rhombohedral InAlN₂ (R3̄m, #166) by DFT (LDA) → mean atomic volume 10.3 Å³ per atom
orthorhombic Nb₂O₅ (Pmmn, #59) by DFT (r2SCAN) → theoretical band gap Eg 2.57 eV [measured: Nb2O5 (orthorhombic, Pbam): band gap 3.5 eV]
monoclinic GaAlO₃ (Cm, #8) by r2SCAN+D3(BJ) → mean atomic volume 9.9 Å³ per atom
rhombohedral Li₂TaNbO₆ (R3, #146) by GLLB-SC → theoretical band gap Eg 6.70 eV
monoclinic TaWGe₂Si₂ (C2, #5) by PET-OMat-S (machine-learned potential) → enthalpy of formation -0.16 eV per atom
orthorhombic Cd₂Sn₂AsP₃ (Fmm2, #42) by DFT (PBE) → mean atomic volume 26.9 Å³ per atom
In3P2Sb (P3m1), +2% biaxial strain in the (0001) plane by DFT (LDA) → mean atomic volume 28.6 Å³ per atom
monoclinic Hf₃Zr₂N₅ (C2/m, #12) by SevenNet-0 (machine-learned potential) (remark: without LO-TO splitting) → highest-frequency Γ mode without LO–TO splitting 410 cm^-1
cubic Sr₃SbCl₃ (Pm3̄m, #221) by HSE03 → theoretical minimum direct energy gap 2.152 eV
tetragonal Zn₂NCl (P4̄m2, #115) by DFT (PBEsol) (remark: doubtful: the gap is so narrow that the bands may be inverted) → electron effective mass m* 0.12 m0
tetragonal Sr₂AlNbO₆ (P4/mmm, #123) by DFT (PBE) → density 5.268 g/cm³, mean NN distance 2.101 Å, cell parameter a 3.959 Å, c lattice constant 7.865 Å, average nearest-neighbor distance at the 6-coordinate Al site 1.975 Å
infinite-layer SrFeO₂ (P4/mmm, #123), spins alternating (110) planes by DFT (PBE) → DOS within ~0.4 eV of EF 0.372 states/eV per atom, largest local magnetic moment (spin contribution) 3.294 μB, relative energy vs. the run started from ferromagnetic order 91.01 meV per Fe atom [measured: SrFeO2 (P4/mmm): ordered moment 3.6 μB (for Fe, at 10 K, by neutron diffraction, on a powder)]
Co2Ni2Cu (R3m) by DFT (PBEsol) → net magnetic moment μ 0.84 μB/atom
trigonal Zn₄TeSSe₂ (P3m1, #156) by PET-OMAD-S (machine-learned potential) → mean atomic volume 22.9 Å³ per atom
ScAlN2 (P3m1) by DFT (PBE) → density 3.307 g/cm³, mean NN distance 1.953 Å, cell parameter a 3.338 Å, c lattice constant 5.200 Å, average first-shell bond length around the Al site 1.894 Å
cubic MgCd₂TeO₆ (Fm3̄m, #225) by DFT (PBE) (remark: doubtful) → DOS within ~0.2 eV of EF 0.021 states/eV per atom
tetragonal PbSi₄C₅ (I4̄, #82) by DFT (PBEsol) → incompressibility 194 GPa
Zr3Mn2Ge6 (Pmmn) by DFT (PBE) → largest local magnetic moment (spin contribution) 2.110 μB
GaSe, ultrathin sheet by PBE0@PBE → theoretical band gap Eg 3.48 eV
tetragonal AgGaS₂ (P4̄m2, #115) by PBE0@PBE → theoretical band gap Eg 2.34 eV [measured: AgGaS2 (phase not stated): band gap 2.7 eV (direct)]
monoclinic BeHgZn₂Te₄ (C2, #5), +0.8% biaxial strain in the (001) plane by DFT (PBEsol) → electron effective mass m* 0.08 m0
cubic BaSrFeBiSe₆ (F4̄3m, #216) by MACE-MPA-0 (machine-learned potential) → enthalpy of formation -0.75 eV per atom
monoclinic Si₂GeO₆ (C2, #5), +1.6% biaxial strain in the (010) plane, other dimensions held by HSE06@PBE → theoretical minimum direct energy gap 6.568 eV
monoclinic SiPS₃ (Pc, #7) by rVV10 → theoretical band gap Eg 1.60 eV